DFT results

When Ba6NiCd2 (I4/m) is calculated with r2SCAN, the atomic volume is 44.8 A^3/atom.
When NbScS2 (P6_3/mmc) is calculated with r2SCAN, the ρ_calc is 5.10 g/cm³, the cohesion energy is 5.61 eV per atom and the D(EF) is 0.42 per eV per atom.
We ran r2SCAN+rVV10 on PdCsBr3 (P6_3/mmc) and found that its largest local moment is 1.07 μ_B, its magnetization is 0.00 T and its energy of the lowest non-ferromagnetic order relative to the ferromagnetic state is -59 meV per magnetic atom.
When TaRhP (Pnma) (compare: mixture) is calculated with LDA against the same mixture, the formation energy with respect to competing phases (LDA) is -7 meV/atom.
When Na4Rb2Te3 (I4/mmm) is calculated with HSE06, the calculated direct gap Eg^dir is 2.77 eV.
When Cs3CoO3Br (P-1) is calculated with r2SCAN+U, the atomic volume is 26.7 A^3/atom.
When ZnBi2O4 (Cmmm) is calculated with optB86b-vdW, the ρ_calc is 8.31 g/cm³, the formation energy ΔEcp relative to the most competing phases is 214 meV/atom and the D(EF) is 0.05 per eV per atom.
We ran PBE on Tm3GeO (Pm-3m) (remark: 4f moments left out) and found that its magnetic moment per atom is 0.00 μ_B/atom.
We ran r2SCAN+U on Li3MnScO3F2 (P3m1) and found that its μ₀M (noncollinearity allowed) is 0.00 T and its m_net per magnetic atom (spins free to rotate) is 0.00 μ_B.
When cubic RuSrO3 is calculated with r2SCAN, the atomic volume is 12.2 A^3/atom. In experiments on RuSrO3 (Pnma), the volume is 12.08 Å³/atom (diffraction).
When Pt5Cu4Sb (P-1) is calculated with r2SCAN, the enthalpy of formation is -0.15 eV per atom.
When ZnLu3P3S (R3m) is calculated with r2SCAN+rVV10, the ρ_calc is 7.20 g/cm³, the formation energy ΔEcp relative to the most competing phases is 7 meV/atom and the cohesion energy is 5.24 eV per atom.
When WYBaNaO6 (F-43m) is calculated with HSE06, the enthalpy of formation is -2.75 eV per atom.
We ran r2SCAN+rVV10 on RbMn(OH)4 (P-1) and found that its largest local moment is 3.30 μ_B, its magnetization is 0.00 T and its energy of the lowest non-ferromagnetic order relative to the ferromagnetic state is -3.8 meV per magnetic atom.
When CuNaTe (P4/nmm) is calculated with mBJ, the calculated difference between the lowest direct gap and the fundamental band gap in mBJ is 0.00 eV.
We ran r2SCAN on IrLaAs (I4_1md) and found that its ρ_calc is 10.15 g/cm³, its formation energy ΔEcp relative to the most competing phases is 51 meV/atom, its cohesion energy is 5.80 eV per atom and its D(EF) is 0.53 per eV per atom.